Calculated properties

zinc-blende copper(I) bromide, -1% strain applied along the [111] axis / PET-OMAD-S (machine-learned potential) / volume per atom: 22 A^3/atom [experiment: unstrained CuBr (F-43m): volume 23.03 Å³/atom (diffraction)]
ReMg2B6 [P6/mmm, no. 191] / r2SCAN (remark: doubtful) / density of states within about 0.2 eV of the Fermi energy: 0.289 states/eV per atom
Sn2S3Se [P3m1, no. 156], -0.5% (0001) biaxial strain / PET-MAD-S 1.6+D3(BJ) (machine-learned potential) / volume per atom: 24 A^3/atom
Ni2FeMn [Pmmm, no. 47], (100) biaxial strain, ε_∥ = +2%, ε_⊥ = 0 / PBE / magnetic moment: 1.9 μB/atom
Mn6Er3Ge2 [Im-3m, no. 229] / PBE / volume per atom: 17 A^3/atom
Cu2SnS3 [Cm], Cm order / SevenNet-l3i5 (machine-learned potential) / volume per atom: 21 A^3/atom [experiment: Cu2SnS3 (Cc): volume 20.06 Å³/atom (293 K, diffraction)]
AlB5N3Sb3 [C2, no. 5] / HSE06@PBE / computed VBM–CBM gap: 1.0 eV
NbTa2N3 [P-6, no. 174], -0.75% (10-10) biaxial strain / PBE (remark: doubtful) / density of states within about 0.2 eV of the Fermi energy: 0.107 states/eV per atom
SnZnCo2 [P4/mmm, no. 123], antiferromagnetic order between adjacent (110) planes / PBEsol / crystal density: 9.672 g/cm³ / mean NN distance: 2.549 angstrom
ZB indium phosphide, +1% (001) biaxial strain / RPBE / computed minimum direct band gap: 0.703 eV [experiment: unstrained InP (F-43m): band gap 1.34 eV (298 K)]
InB3P4 [P-43m, no. 215] / PBE / crystal density: 3.757 g/cm³ / mean NN distance: 2.107 angstrom / length of lattice vector a: 4.930 angstrom / average distance from the In site to its 4 nearest neighbors: 2.362 angstrom
CaPb2 [P63/mmc] / SevenNet-l3i5 (machine-learned potential) (remark: doubtful: it relaxed to a cell whose proportions differ from the given one's by over 8%) / volume per atom: 33 A^3/atom
MgSnN2 (magnesium tin nitride) [P-6m2, no. 187] / MACE-MPA-0 (machine-learned potential) / G_H: 54.66 GPa / Hill Young's modulus E_H: 143.2 GPa / elastic constant C11: 164.9 GPa / elastic constant C12: 113.5 GPa / elastic constant C13: 79.77 GPa / elastic constant C33: 258.9 GPa
AlCu2ScO4 [C2/m, no. 12] / r2SCAN / computed VBM–CBM gap: 2.3 eV
Al3As2P [P3m1] / PET-MAD-S 1.6 (machine-learned potential) / volume per atom: 22 A^3/atom
GaAl3S6 [R3, no. 146] / SCAN / computed minimum direct band gap: 2.500 eV
Co5Ir [Cmmm, no. 65], -1% strain applied along the [100] axis / MACE-MPA-0 (machine-learned potential) / strain-induced change in total energy: 0.798 meV/atom / stress along the uniaxial loading direction (positive for tension): -2.148 GPa
SnSiO4 [Cmmm, no. 65], -3% (001) biaxial strain / PBE / lowest ω_opt(Γ) (< 0 if imaginary): 123.9 cm⁻¹ / average high-frequency dielectric constant: 4.091
In2YSc3N6 [C2/m, no. 12] / GLLB-SC / computed VBM–CBM gap: 2.1 eV
HgZnS2 [Cm], +1.5% biaxial strain in the (010) plane, other dimensions held / r2SCAN / mean NN distance: 2.435 angstrom / minimum first-shell distance around S: 2.367 angstrom / largest S–ligand distance in the first coordination shell: 2.584 angstrom
hexagonal Mg2Ni [P6222], +0.5% biaxial strain in the (11-20) plane / PBEsol / length of lattice vector a: 5.156 angstrom / c lattice constant: 13.14 angstrom / crystal density: 3.549 g/cm³ / mean NN distance: 2.620 angstrom / minimum first-shell distance around Ni: 2.562 angstrom / largest Ni–ligand distance in the first coordination shell: 2.663 angstrom [experiment: unstrained Mg2Ni (Mg2Ni type, P6222): density 3.46 g/cm³; unstrained Mg2Ni (P6222): a = 5.198, c = 13.21 Å (diffraction)]
ZnHgCdS3 [P3m1, no. 156], +2% (0001) biaxial strain / PET-MAD-S 1.6 (machine-learned potential) / strain-induced change in total energy: 5.633 meV/atom / average in-plane stress (tensile positive): 1.884 GPa
Al5In2AsSb4P2 [Cm, no. 8], +0.5% strain applied along the [100] axis / PBEsol / harmonic average of the effective mass of holes over crystal directions: 0.267 mₑ / strain-induced change in total energy: 0.121 meV/atom / stress along the uniaxial loading direction (positive for tension): 0.291 GPa
Au2ClI [R-3m, no. 166] / PET-OMat-S (machine-learned potential) / lowest ω_opt(Γ) (< 0 if imaginary): -87.90 cm⁻¹
LiBGeO4 [I-4, no. 82] / r2SCAN+D3(BJ) / computed minimum direct band gap: 5.884 eV
PtHfSi2 [Pmc2_1, no. 26], -1.2% (010) biaxial strain / PET-OMat-S (machine-learned potential) / volume per atom: 16 A^3/atom
AlGa5As6 [R3, no. 146] / r2SCAN / volume per atom: 23 A^3/atom
VCoBa2O6 [Pmm2, no. 25] / r2SCAN (remark: doubtful: it includes the strain energy of another functional's geometry) / E_form: -2.5 eV/atom
WTiO4 [Cmmm] / PBE (remark: without LO-TO splitting) / highest optical phonon frequency at Γ: 662 cm⁻¹
AlGa2InO6 [Cm, no. 8], +1% (010) biaxial strain / PBE / length of lattice vector a: 12.87 angstrom / unit-cell parameter b: 3.122 angstrom / c lattice constant: 6.022 angstrom / crystal density: 5.312 g/cm³ / mean NN distance: 1.880 angstrom / minimum first-shell distance around Al: 1.778 angstrom
GaAlN2 [P4/mmm, no. 123], +0.5% strain applied along the [110] axis / PBE+D3 / strain-induced change in total energy: 0.196 meV/atom / stress along the uniaxial loading direction (positive for tension): 1.372 GPa
Rb2PtC2 [P-3m1] / PBEsol / computed minimum direct band gap: 1.064 eV